DFT results

| formula | space group | system | measured | method | remark | result |
|---|---|---|---|---|---|---|
| tetragonal Ni2SrSi2N | I4/mmm | uniaxial [100] strain of +1% | - | r2SCAN meta-GGA | - | lowest optical phonon at the zone centre (negative if imaginary) 138.2 cm⁻¹ |
| hexagonal Ga5AuZr3 | P-62m | - | - | DFT (PBEsol) | - | lowest optical phonon at the zone centre (negative if imaginary) 11.95 cm⁻¹ |
| hexagonal WNbGe | P-62m | - | - | DFT (PBEsol) | - | lowest optical phonon at the zone centre (negative if imaginary) 92.53 cm⁻¹; resistivity from phonons at 300 K (in the basal plane) 108.8 μΩ cm; resistivity from phonons at 300 K (along c) 49.95 μΩ cm; electron-phonon coupling constant λ 0.427; electrons' mean free path at 300 K 3.777 nm |
| cubic AlOs3 | Fm-3m | - | - | r2SCAN meta-GGA | - | lowest optical phonon at the zone centre (negative if imaginary) 163.8 cm⁻¹ |
| CaCu5-type Pt5Sr | - | - | - | DFT (PBEsol) | - | lowest optical phonon at the zone centre (negative if imaginary) 63.22 cm⁻¹ |
| rhombohedral GaPd2La | R-3m | - | - | HSE06 hybrid DFT | - | lowest optical phonon at the zone centre (negative if imaginary) 85.07 cm⁻¹ |
| rhombohedral CoKSe2 | R3m | - | - | PET-OMat-S (machine-learned potential) | - | lowest optical phonon at the zone centre (negative if imaginary) 92.13 cm⁻¹ |
| tetragonal InZn2Hf3 | P4/mmm | uniaxial [001] strain of +0.5% | - | DFT (PBEsol) | - | lowest optical phonon at the zone centre (negative if imaginary) 62.79 cm⁻¹ |
| ScHgGaAl | Pmmm | - | - | DFT (PBEsol) | - | lowest optical phonon at the zone centre (negative if imaginary) 85.63 cm⁻¹ |
| orthorhombic BAl3N3P | Amm2 | - | - | r2SCAN meta-GGA | - | lowest optical phonon at the zone centre (negative if imaginary) 198.7 cm⁻¹ |
| orthorhombic Al3Ca2 | Immm | - | - | HSE06 hybrid DFT | - | lowest optical phonon at the zone centre (negative if imaginary) 88.50 cm⁻¹ |
| In3Ga5Se5S3 | P3m1 | at 3 GPa | - | rVV10 | - | lowest optical phonon at the zone centre (negative if imaginary) 18.79 cm⁻¹ |
| trigonal WNbSSe3 | P3m1 | - | - | HSE06+D3(BJ) | - | lowest optical phonon at the zone centre (negative if imaginary) 30.38 cm⁻¹ |
| ilmenite-type MnSnO3 | R-3 | - | - | HSE06 hybrid DFT | not the ground state | lowest optical phonon at the zone centre (negative if imaginary) 137.1 cm⁻¹ |
| monoclinic Pb2YSbO6 | C2/m | shear strain of +1.5% between the [001] and [010] directions | - | DFT (PBEsol) | - | lowest optical phonon at the zone centre (negative if imaginary) -31.11 cm⁻¹ |
| trigonal Hf3C2F | P-3m1 | in the unit cell of Hf3C2N | - | SevenNet-0 (machine-learned potential) | - | lowest optical phonon at the zone centre (negative if imaginary) 82.23 cm⁻¹ |
| orthorhombic RhAuF4 | Cmmm | - | - | rVV10 | - | lowest optical phonon at the zone centre (negative if imaginary) -75.27 cm⁻¹ |
| trigonal Zr2VS3Se3 | P3m1 | - | - | rVV10 | - | lowest optical phonon at the zone centre (negative if imaginary) -80.88 cm⁻¹ |
| Cu2In2S3Te | C2 | +3.6% shear strain between [100] and [010] | - | DFT (PBEsol) | - | lowest optical phonon at the zone centre (negative if imaginary) 63.56 cm⁻¹ |
| cubic LuBa2PO6 | Fm-3m | - | - | PET-MAD-S 1.6 (machine-learned potential) | - | lowest optical phonon at the zone centre (negative if imaginary) 143.1 cm⁻¹ |
| delafossite AlCuO2 | R-3m | - | electronic permittivity = 3.6 (single crystal, along c, refractive index from interference fringes) | r2SCAN+D4 | - | lowest optical phonon at the zone centre (negative if imaginary) 156.9 cm⁻¹; mean electronic relative permittivity 5.272; long-wavelength refractive index (mean over directions) 2.296; birefringence (extraordinary less ordinary index) -0.365 |
| ScSbSe3 | P21/m | +2% uniaxial strain along [100], other dimensions held | - | PET-OMAD-S+D3(BJ) (machine-learned potential) | - | lowest optical phonon at the zone centre (negative if imaginary) 51.22 cm⁻¹ |
| cubic GeSe2 | Pa-3 | in the unit cell of PbSe2 | - | MACE-MPA-0 (machine-learned potential) | - | lowest optical phonon at the zone centre (negative if imaginary) -128.3 cm⁻¹ |
| cubic In4ZnCdO8 | F-43m | - | - | PET-OMAD-S (machine-learned potential) | - | lowest optical phonon at the zone centre (negative if imaginary) 76.19 cm⁻¹; mean lattice thermal conductivity at 300 K 8.808 W/(m K); mean lattice thermal conductivity at 300 K with a single isotope of each element 8.883 W/(m K) |